Simulation summary

| compound | space group | system | functional | remark | mean atomic volume [Å3/atom] | experiment |
|---|---|---|---|---|---|---|
| SrMnO3 | P63/mmc | spins alternating (0001) planes | DFT-PBE | - | 12.5 | - |
| orthorhombic CoNiGeSi | Pmm2, #25 | - | DFT-PBEsol | - | 11.8 | - |
| tetragonal Ba2TiSnO6 | P4mm, #99 | - | MACE-MPA-0 (machine-learned potential) | - | 14.0 | - |
| FeNi2O4 | Fd-3m | - | PET-OMAD-S (machine-learned potential) | - | 9.1 | - |
| Hf2Ti2AlN3 | P-3m1 | - | DFT-PBEsol | - | 12.3 | - |
| rhombohedral ordered InSb0.8As0.2 | R3m, #160 | [0001] axis strained uniaxially by -3% | PET-OMat-S (machine-learned potential) | - | 34.6 | - |
| trigonal Cd2HgZnS4 | P3m1, #156 | +0.8% (0001) biaxial strain | Stillinger-Weber (force field) | - | 23.7 | - |
| trigonal W3SnS5Se3 | P3m1, #156 | - | PBE+D3(BJ) | - | 19.3 | - |
| TiO2-II | Pbcn | -3% biaxial strain in the (010) plane | PET-MAD-S 1.6 (machine-learned potential) | - | 9.9 | unstrained TiO2 (P42/mnm): volume 10.41 Å³/atom (diffraction) |
| orthorhombic HfZr3S4O4 | Cmmm, #65 | - | MACE-MPA-0 (machine-learned potential) | - | 17.3 | - |
| trigonal Ni5Cu3In4 | P3m1, #156 | [0001] axis strained uniaxially by -1% | SevenNet-0 (machine-learned potential) | - | 14.2 | - |
| monoclinic CuCr2S4 (copper thiochromite) | C2/m, #12 | - | DFT-PBEsol | not the ground state | 14.5 | CuCr2S4 (Fd-3m): volume 16.91 Å³/atom (diffraction) |
| monoclinic IrCoGeSi | P2_1, #4 | [001] axis strained uniaxially by +2% | DFT-r2SCAN | - | 13.0 | - |
| tetragonal HfNbC2 | P4/mmm, #123 | - | MACE-MPA-0 (machine-learned potential) | - | 12.0 | - |
| monoclinic ordered Mg0.75Zn0.25O | C2/m, #12 | +1.5% (001) biaxial strain | PET-OMat-S (machine-learned potential) | - | 10.0 | - |
| orthorhombic NaCoO2 (sodium cobalt oxide) | Pmmn, #59 | [001] axis strained uniaxially by +2% | MACE-MPA-0+D3(BJ) (machine-learned potential) | - | 10.5 | - |
| MgZn7O8 | C2/m | +0.5% biaxial strain in the (001) plane | DFT-PBEsol | - | 9.8 | - |
| cubic Pb3SiO | Pm-3m, #221 | - | DFT-r2SCAN | - | 24.1 | - |
| monoclinic HgPSe3 | C2/m, #12 | +1% (001) biaxial strain | PBE+D3(BJ) | - | 25.4 | unstrained HgPSe3 (C2/c): volume 25.06 Å³/atom (diffraction) |
| PNbO4 | Cmmm | - | SevenNet-0 (machine-learned potential) | - | 9.7 | - |
| cubic Be4MnZn | F-43m, #216 | - | PW91 | - | 9.5 | - |
| Re | Fm-3m | - | rev-vdW-DF2 | - | 14.9 | Re (P63/mmc): volume 14.71 Å³/atom (diffraction) |
| BaSrTi2O6 | Amm2 | -0.5% biaxial strain in the (010) plane | CHGNet 0.3.0+D3(BJ) (machine-learned potential) | - | 12.5 | - |
| MgCoO2 | Pmc21 | -2.25% biaxial strain in the (001) plane | DFT-PBEsol | - | 11.3 | - |